crystal & space group & system & experimental value & method & remark & calculated min. direct gap [eV] \\
\hline
tetragonal BaSrOSe & P4/mmm & - & - & GW (G₀W₀@PBE) & - & 2.688 \\
SnSb$_2$Te$_4$ & - & 2D slab & - & HSE & - & 0.876 \\
trigonal CsKHfF$_6$ & P3m1 & - & - & GW (G₀W₀@PBE) & - & 10.63 \\
trigonal GeBi$_2$Sb$_2$Te$_7$ & P3m1 & +1.5% shear strain between [1-100] and [0001] & - & LDA & - & 0.205 \\
tetragonal Ba$_3$ZrTi$_2$O$_9$ & P4mm & at 20 GPa & - & r²SCAN & - & 2.436 \\
tetragonal Rb$_2$PbZnBr$_6$ & P4/mmm & at 1.5 GPa & - & GGA-PBE & - & 1.930 \\
trigonal Sn$_2$S$_3$Se & P3m1 & - & - & LDA & - & 0.810 \\
trigonal titanium dioxide & P3$_1$21 & +1% uniaxial strain along [0001] & unstrained TiO2 (anatase, I41/amd): smallest direct gap 3.5 eV & LDA & - & 3.271 \\
rhombohedral Zn$_7$S$_4$Se$_3$ & R3m & +1.5% biaxial strain in the (0001) plane, other dimensions held & - & mBJ & - & 2.980 \\
rhombohedral Mg$_3$InAlO$_6$ & R3m & at 10 GPa & - & r²SCAN & - & 2.106 \\
CdI2-type hafnium disulfide & - & - & - & HSE & - & 2.693 \\
CuAu-ordered GaAlAs$_2$ & - & -1.5% biaxial strain in the (001) plane, other dimensions held & - & PBEsol+D3 & - & 0.994 \\
orthorhombic ruthenium diphosphide & Pnnm & on the lattice of RuAs2 & - & r²SCAN & - & 0.896 \\
monoclinic Si$_2$GeN$_4$ & P2$_1$/m & +1% uniaxial strain along [100] & - & GFN1-xTB (tight binding) & - & 3.787 \\
monoclinic HZO & P2$_1$/m & - & - & PBE0@PBE & - & 7.066 \\
rock-salt strontium telluride & Fm$\bar{3}$m & +1.2% uniaxial strain along [001] & unstrained SrTe (Fm-3m): smallest direct gap 3.6 eV (optical spectroscopy) & GW (G₀W₀@PBE) & - & 3.714 \\
matlockite-type BaFCl & P4/nmm & - & - & rev-vdW-DF2 & - & 5.314 \\
tetragonal W$_3$MoO$_{12}$ & P4/mmm & at 9 GPa & - & LAK & - & 0.805 \\
Sn2GeSe6 & P-31m & -1.2% biaxial strain in the (0001) plane & - & rev-vdW-DF2 & doubtful: the gap is so narrow that the bands may be crossed or inverted & 0.530 \\
GeAsSe & - & 2D slab, +2% uniaxial strain in its plane, at right angles to a shortest lattice vector & - & HSE06@PBE & - & 2.504 \\
kalsilite (KAlSiO$_4$) & P6$_3$ & +2% biaxial strain in the (0001) plane & - & HSE06@PBE & - & 6.223 \\
InGaSSe & P-6m2 & - & - & PBE+D3(BJ) & - & 0.609 \\
ferroelectric orthorhombic zirconia & - & - & ZrO2 (monoclinic, P21/c): smallest direct gap 5.3 eV (electron energy loss spectroscopy) & HSE & - & 5.718 \\
rhombohedral Cd$_2$SeTe & R3m & +1% biaxial strain in the (0001) plane & - & PBE+D3(BJ) & - & 0.244 \\
antifluorite lithium telluride & - & +2.25% uniaxial strain along [001] & - & GW (G₀W₀@LDA) & - & 4.397 \\
Sb2S3 & - & sheet & - & r²SCAN & - & 1.184 \\
trigonal lanthanum lutetium oxide & P3m1 & - & LaLuO3 (Pnma): optical gap 5.6 eV (at an unstated temperature, on a single crystal) & HSEsol & - & 5.807 \\
orthorhombic GaAlPSb & Pmm2 & -2% biaxial strain in the (010) plane & - & PBE0 & - & 1.685 \\
trigonal ZrHf$_2$S$_4$Se$_2$ & P3m1 & +0.5% biaxial strain in the (0001) plane & - & PBE+D3(BJ) & - & 1.223 \\
cubic lanthanum aluminate & Pm$\bar{3}$m & +2% biaxial strain in the (111) plane, other dimensions held & unstrained LaAlO3 (perovskite, R-3c): band gap 5.6 eV & GGA-PBE & - & 3.353 \\
SrH2GeO4 & I-42d & - & - & r²SCAN & - & 4.992 \\
cubic potassium borohydride & F$\bar{4}$3m & -2% uniaxial strain along [110] & - & HSE06@PBE & - & 7.624 \\